Simulation summary

Task: estimate the anisotropic Eliashberg theory in r2SCAN result for Pd3Zn4 (space group Immm).
Answer: superconducting temperature by anisotropic Eliashberg theory in r2SCAN, with any correction for spin-orbit coupling 0.0 K

Q: What does r2SCAN+rVV10 give for Sr4Bi2O (space group I4mm)?
A: The net moment is 0.0 μB per atom.

Task: estimate the r2SCAN's bands fitted to HSE06's (with spin-orbit coupling) result for Ag2ZnIn2S5 (space group Cm).
Answer: band gap of the bands used, in HSE06 with spin-orbit coupling 1.25 eV

Q: What does r²SCAN give for CaCoN (space group P42/mmc)?
A: The energy of formation is -0.7 eV per atom.

Task: estimate the r²SCAN result for the (10-10) surface of Nb4W2Mo3 (space group P-3m1).
Answer: surface energy 3.1 J/m²

Task: estimate the r²SCAN result for the (21-32) surface of CaCu3Ga2 (space group P6/mmm).
Answer: surface energy 1.1 J/m²

Task: estimate the r²SCAN result for the (116) surface of BeGeP2 (space group I-42d).
Answer: surface energy 1.2 J/m²

Task: estimate the r²SCAN result for Zn2SnO4 (space group P4122) (temperature: 300).
Answer: lattice thermal conductivity along c at 300 K by the Boltzmann equation in r2SCAN 9.61 W/(m K)

Task: estimate the r²SCAN result for Hf5Ge3 (space group I4/mcm).
Answer: root-mean-square Fermi velocity 2.93 10⁵ m/s, plasma frequency along a 1.75 eV, plasma frequency along b 1.75 eV and plasma frequency along c 3.28 eV

Task: estimate the Meep, on r2SCAN result for HfTi2N (space group Cmmm).
Answer: contrast of the mask's dense lines 94.3 % and mask's difference in best focus between two pitches 6.9 nm

Task: estimate the r²SCAN result for PtSi2 (space group Pnnm).
Answer: volume 16 Å³ per atom

Q: What does r2SCANh give for Li2SnSiS4 (space group Cm)?
A: The volume is 21 Å³ per atom.

Task: estimate the HSE result for SrMg5Bi4 (space group P-3m1) (remark: without spin-orbit coupling).
Answer: calculated band gap 0.6 eV

Task: estimate the r2SCAN+DMFT at 600 K with a fixed double counting result for VMnCoGa (space group P-43m) (remark: with mostly assumed scattering).
Answer: paramagnet's electronic thermal conductivity at 600 K by DMFT 7.4 W/(m K)

Q: What does evGW0 from r2SCAN give for strontium zinc oxide (space group Pnma)?
A: The least direct gap by evGW0 is 4.78 eV.
As measured, SrZnO2 (Pnma) has a band gap of 3.95 eV (nanostructure, optical absorption edge).

Task: estimate the r²SCAN result for the (011) surface of W2FeB2 (space group Immm).
Answer: surface energy 3.8 J/m²